First-principles data

compound & space group & system & method & remark & computed band gap [eV] & experiment \\
\hline
NaBiS2 & Fdd2 & (100) surface, 9.9 Å film & HSE06@PBE & - & 1.39 & NaBiS2 (alloy, Fm-3m): band gap 1.4 eV (nanostructure, optical absorption) \\
RuIn3 & P42/mnm & (001) surface, 10.8 Å film & HSEsol & - & 0.00 & - \\
diamond cubic Si & Fd$\bar{3}$m & (001) slab, 13.7 Å film, hydrogen-capped & HSEsol & - & 1.61 & bulk Si (diamond, Fd-3m): band gap 1.14 eV (298 K) \\
ordered W$_{0.5}$Mo$_{0.5}$Se$_{1.5}$S$_{0.5}$ & P3m1 & - & HSE06@PBE & - & 1.15 & - \\
wurtzite MgTe & P63mc & (10-10) surface, 15.8 Å film & r2SCAN & - & 3.06 & bulk MgTe (β, wurtzite, P63mc): band gap 3.49 eV (direct) \\
ordered ZrSe$_{1.5}$S$_{0.5}$ & - & sheet & HSE06@PBE & - & 1.45 & - \\
ordered PbCdSe$_{1.5}$S$_{0.5}$ & I4/mmm & - & LDA & - & 0.00 & - \\
CaPbTi2O6 & P4/mmm & - & B3LYP & - & 3.66 & - \\
ordered PtIn$_{1.5}$Al$_{0.5}$ & Cmmm & - & LDA & - & 0.00 & - \\
ZnWO4 & P2/c & (001) surface, 12.3 Å film & HSE06@PBE & - & 4.58 & - \\
Hf$_{3}$VO$_{8}$ & C222 & - & LDA & - & 0.00 & - \\
ordered Cd$_{0.25}$Hg$_{0.75}$Br$_{2}$ & Pmm2 & - & HSE06@PBE & - & 2.55 & - \\
hafnon (HfSiO$_{4}$) & - & - & HSE06@PBE & - & 7.49 & HfSiO4 (amorphous): band gap 6.0 eV \\
InGa$_{5}$Se$_{4}$S$_{2}$ & Cm & - & HSE06@PBE & - & 1.61 & - \\
In$_{2}$GaSb$_{3}$ & P3m1 & (11$\bar{2}$0) slab, 4.5 Å film & PBEsol & - & 1.03 & - \\
bismuthinite (Bi2S3) & Pnma & - & PBEsol & - & 1.21 & band gap 1.3 eV (orthorhombic) \\
ordered Na$_{2}$Mo$_{0.5}$W$_{0.5}$O$_{4}$ & F$\bar{4}$3m & - & PBEsol & - & 4.45 & - \\
ordered Al$_{0.375}$In$_{0.375}$Ga$_{0.25}$P$_{0.25}$As$_{0.75}$ & Pm & - & HSE06 & - & 1.65 & - \\
CuPt-ordered In$_{0.5}$Ga$_{0.5}$P & - & (11$\bar{2}$0) slab, 4.0 Å film & PBE+D3(BJ) & - & 1.91 & bulk In0.5Ga0.5P (CuPt-ordered, R3m): band gap 1.85 eV (298 K, ordered alloy, smallest gap observed) \\
CdSe & - & (110) film, about 8 Å thick, with Te for the outermost Se & PBE & - & 0.00 & - \\
KAg & P4/mmm & - & PW91 & - & 0.00 & - \\
ordered Sn$_{0.125}$Ge$_{0.25}$Si$_{0.625}$ & Cm & - & HSE06 & - & 0.90 & - \\
B1 NaBr & - & (001) slab, 15.1 Å film & PBEsol & - & 4.08 & bulk NaBr (NaCl structure, Fm-3m): band gap 7.5 eV \\
AuInSe$_{2}$ & R3m & sheet, 1 layer & PBE+D3(BJ) & doubtful: the gap is so narrow that the bands may be crossed or inverted & 0.10 & - \\